With DFT (PBEsol), we obtain for As2 Ga1 Hf6 in P3, no. 143 an E_form of -0.72 eV per atom. In the lab, Ga1 Mn1 Pd2 (Fm-3m) shows a formation enthalpy of -218 kJ/mol, or -0.565 eV/atom (L21). With DFT (PBEsol), we obtain for Ga1 Mn1 Pd2 in Fm3̄m, no. 225 an E_form of -0.43 eV per atom. Calculations on CaAg2GeS3Se in P21 with PET-OMat-S (machine-learned potential) yield an E_form of -0.71 eV per atom. When C18H16N4O2 (P-1) at ambient pressure is measured, the volume is 9.82 Å³/atom (293 K, diffraction). With HSE06+D3(BJ), we obtain for C₁₈H₁₆N₄O₂ in P1̄, no. 2 (pressure: 2 GPa) a mean atomic volume of 8.0 Å³ per atom.